formula; space group; system; method; calculated band gap [eV]; measured
NbSeS; P6₃mc, no. 186; -; DFT (LDA); 0.00; -
Cr₂UO₆; P-31m, no. 162; -; DFT-HSE06; 2.73; -
KCu₄Se₃; P4/mmm, no. 123; -; DFT-r2SCAN; 0.00; band gap = 0 eV (metallic, no gap)
Li₃In₃Mo₂O₁₂; R3, no. 146; -; DFT-HSE06; 3.48; -
CuGe₂P₃; Cmc2₁, no. 36; -; HSE06+D3; 0.89; CuGe2P3 (phase not stated): band gap = 0.9 eV (298 K)
double perovskite barium yttrium niobate; -; -; DFT-HSE06; 4.55; band gap = 3.8 eV (powder, diffuse reflectance)
NbSeBr; R3m; -; DD-r2SCANH with spin-orbit coupling; 1.22; -
NaMgSc(CN₂)F₄; Pnma, no. 62; -; DFT-HSE06; 5.28; -
LiInGeTe₄; I-4, no. 82; -; DFT-HSE06; 1.66; -
BTON (BaTaO₂N); P4mm, no. 99; -; DFT-r2SCAN; 1.79; BaTaO2N (alloy, Pm-3m): band gap = 1.87 eV (diffuse reflectance)
nickel ditelluride (NiTe₂); Pa-3, no. 205; -; DFT-r2SCAN; 0.00; NiTe2 (P-3m1): band gap = 0 eV (a metal, no gap)
BaC6; R-3m; -; DFT-r2SCAN; 0.00; BaC6 (P63/mmc): band gap = 0 eV (a metal, no gap)
YTaN2; P63/mmc; -; DFT-HSE06; 0.00; -
Ga₃AlSe₄; P3m1, no. 156; start: r²SCAN; GW (G0W0@r2SCAN); 2.19; -
Sc2Ge2O7; Fd-3m; -; DFT-HSE06; 5.60; -
AgInS2; R-3m; -; DFT-HSE06; 0.91; AgInS2 (orthorhombic): band gap = 1.98 eV (bulk value)
orthorhombic beryllium silicon nitride; Pna2₁, no. 33; -; DFT-HSE06; 6.50; -
B4 magnesium selenide; -; -; DFT-HSE06; 3.68; MgSe (zincblende, F-43m): band gap = 4.0 eV
ilmenite TiSnO₃; -; -; DFT-HSE06; 1.89; band gap = 1.82 eV (powder, diffuse reflectance)
LuNiC2; Amm2; -; DFT-r2SCAN; 0.00; -
AgCrGeS₄; P2/m, no. 10; -; DFT-r2SCAN; 0.97; -
AgLuS₂; I4₁md, no. 109; -; DFT-HSE06; 1.91; -
Li2Si6O13; Cc; -; r2SCAN+rVV10; 5.99; -
LiGeBr₃; R-3, no. 148; -; r2SCAN+rVV10; 3.31; -
Ca₂VN₃; C2/c, no. 15; -; DFT-HSE06; 2.75; -
BaAg₂TiS₄; I-42m, no. 121; -; GW (G0W0@r2SCAN); 1.46; -
LuIn₂F₉; C2/c, no. 15; -; DFT-HSE06; 7.37; -
PdSeBr₂; P-1, no. 2; -; DFT-HSE06; 1.82; -
Li₂GeTe₃; Imm2, no. 44; -; DFT-HSE06; 0.61; -
NiHfSe2; P3m1; -; DFT-HSE06; 0.53; -
Sr3H3I2Br; Pmm2; -; G0W0 with spin-orbit coupling; 5.33; -
rock salt scandium(III) nitride; Fm-3m, no. 225; -; DD-r2SCANH; 0.88; band gap = 0.9 eV